First-principles data

Formula; Space group; System; Functional; Volume [Å3/atom]; measured
ZrFeSi; P4/nmm; -; r2SCAN; 15.3; -
Mo3Co2NiSi3; P3m1; under uniaxial strain of -1% in the [1-100] direction; PBEsol; 14.0; -
MgZrIrCo; F-43m; -; r2SCAN; 15.5; -
CaZrSiGeO7; P1; -; HSE06; 13.0; -
GdCoPb5; P4/mmm; +1% biaxial strain in the (001) plane; HSE06; 27.6; -
PtAgF6; R-3; started as R-3; r2SCAN; 13.6; -
RbK4CuBi2; R-3m; -; PBEsol+D3; 35.8; -
C16H14IN3S2; P1; under 4.5 GPa pressure; r2SCAN+D3(BJ); 9.2; -
Rb2I3BrF2; I4mm; -; r2SCAN; 34.5; -
Ag2SiO3 (silver metasilicate); P212121; under uniaxial strain of +1.6% in the [010] direction; r2SCAN; 13.5; unstrained Ag2SiO3 (P212121): volume = 13.35 Å³/atom (diffraction)
Zn4S2SeTe; P3m1; -; PBEsol; 22.1; -
Y4SnBiS2; P2/m; -; r2SCAN+SOC; 25.9; -